First-principles data

When ZrTiSi4 in Amm2 is calculated with SCAN, the DOS within ~0.2 eV of EF is 0.207 states/eV per atom.
When BiP in F-43m is calculated with LDA (VWN), the DOS within ~0.2 eV of EF is 0.461 states/eV per atom.
We ran WC on cubic NiNbSi in F-43m (at 6 GPa) and found that its DOS within ~0.2 eV of EF is 0.861 states/eV per atom and its average Fermi velocity is 3.348 10⁵ m/s.
We ran LAK on orthorhombic Ag3Sb in Pmm2 and found that its DOS within ~0.2 eV of EF is 0.283 states/eV per atom and its average Fermi velocity is 8.734 10⁵ m/s.
We ran DFT (PBE) on hexagonal ZrSeTe in P-6m2 (remark: doubtful) and found that its DOS within ~0.2 eV of EF is 0.406 states/eV per atom.
We ran DFT (PBE) on orthorhombic AlIn3N2Sb2 in Cmm2 (at 3 GPa) and found that its DOS within ~0.2 eV of EF is 0.265 states/eV per atom.
We ran DFT (PBEsol) on tetragonal Mn2BaSb2 in I4/mmm (+1.2% uniaxial strain along [110]) (remark: not the ground state) and found that its DOS within ~0.2 eV of EF is 0.876 states/eV per atom, its spin polarisation near the Fermi level is -43.12 %, its maximum site-projected spin moment is 3.392 μB, its energy relative to the unstrained structure is 0.547 meV atom⁻¹ and its σ_uniaxial (tensile > 0) is 0.592 GPa. In experiments on unstrained Mn2BaSb2 (tetragonal ThCr2Si2-type, I4/mmm), the ordered moment is 3.83 μB (single crystal, for Mn, 6 K, single-crystal neutron diffraction).
We ran DFT (PBEsol) on TiCo2Be in Fm-3m (+0.75% biaxial strain in the (110) plane) (remark: doubtful) and found that its DOS within ~0.2 eV of EF is 0.174 states/eV per atom.
We ran SCAN on trigonal TiZrHfN3 in P3m1 and found that its DOS within ~0.2 eV of EF is 0.331 states/eV per atom.
When Ti3Co3GeSi2 in P-6 is calculated with DFT (LDA), the DOS within ~0.2 eV of EF is 0.789 states/eV per atom.
When VTaSe4 in P-6m2 (+0.8% biaxial strain in the (0001) plane) is calculated with DFT (PBEsol), the DOS within ~0.2 eV of EF is 0.629 states/eV per atom, the spin polarisation near the Fermi level is -23.06 % and the maximum site-projected spin moment is 1.109 μB.
When Ir2RhNiAl4 in P4mm is calculated with r2SCAN+rVV10, the DOS within ~0.2 eV of EF is 0.395 states/eV per atom.